{"compound": "cubic AgMnF3", "space_group": "Pm-3m, cubic", "method": "PBEsol", "remark": "not the ground state", "mean atomic volume [Å3/atom]": 13.5}
{"compound": "rhombohedral MgHfSb2", "space_group": "R-3m, rhombohedral", "method": "PBE", "mean atomic volume [Å3/atom]": 26.0}
{"compound": "hexagonal indium(II) sulfide", "space_group": "P-6m2, hexagonal", "method": "PET-OMat-S+D3(BJ) (machine-learned potential)", "mean atomic volume [Å3/atom]": 26.2, "measured": "InS (Pnnm): volume 23.29 Å³/atom (diffraction)"}
{"compound": "monoclinic Na4RuPtSb4", "space_group": "C2/m, monoclinic", "method": "MACE-MPA-0 (machine-learned potential)", "mean atomic volume [Å3/atom]": 25.8}
{"compound": "tetragonal calcium metatantalate", "space_group": "P4_2/mnm, tetragonal", "method": "CHGNet 0.3.0 (machine-learned potential)", "mean atomic volume [Å3/atom]": 12.9, "measured": "CaTa2O6 (Pnma): volume 12.41 Å³/atom (diffraction)"}
{"compound": "rhombohedral InBSb2", "space_group": "R3m, rhombohedral", "method": "PBEsol", "mean atomic volume [Å3/atom]": 25.6}
{"compound": "tetragonal Tl2Te5", "space_group": "I4/m, tetragonal", "method": "RPBE", "mean atomic volume [Å3/atom]": 43.7}
{"compound": "tetragonal LiVF4", "space_group": "I4_1md, tetragonal", "system": "+3.6% biaxial strain parallel to (100)", "method": "SevenNet-l3i5 (machine-learned potential)", "mean atomic volume [Å3/atom]": 12.2}
{"compound": "trigonal CuBiSbCl", "space_group": "P3m1, trigonal", "system": "at a pressure of 1 GPa", "method": "PBE+D3(BJ)", "mean atomic volume [Å3/atom]": 28.4}
{"compound": "trigonal RuNi2Co3", "space_group": "P3m1, trigonal", "method": "PBE", "mean atomic volume [Å3/atom]": 11.5}
{"compound": "rhombohedral nickelous oxide", "space_group": "R-3m, rhombohedral", "system": "-1.2% biaxial strain parallel to (11-20)", "method": "PBEsol", "mean atomic volume [Å3/atom]": 8.6, "measured": "unstrained NiO (Fm-3m): volume 9.11 Å³/atom (diffraction)"}
{"compound": "cubic sodium tetraselenoantimonate", "method": "PET-OMat-S (machine-learned potential)", "mean atomic volume [Å3/atom]": 27.0, "measured": "volume 26.38 Å³/atom (diffraction)"}
{"compound": "trigonal GaAl5N3As3", "space_group": "P3m1, trigonal", "method": "r²SCAN", "mean atomic volume [Å3/atom]": 15.9}
{"compound": "tetragonal calcium difluoride", "space_group": "P4_2/mnm, tetragonal", "system": "at a pressure of 2.5 GPa", "method": "PBEsol", "mean atomic volume [Å3/atom]": 15.2, "measured": "CaF2 (Fm-3m) at ambient pressure: volume 13.59 Å³/atom (diffraction)"}
{"compound": "NbMo3S8", "space_group": "Pmm2", "system": "+3% uniaxial strain along [001]", "method": "PBE+D3(BJ)", "mean atomic volume [Å3/atom]": 17.9}
{"compound": "orthorhombic Ga2AlN3", "space_group": "Immm, orthorhombic", "system": "under uniaxial strain of -2% in the [100] direction", "method": "PBEsol", "mean atomic volume [Å3/atom]": 8.9}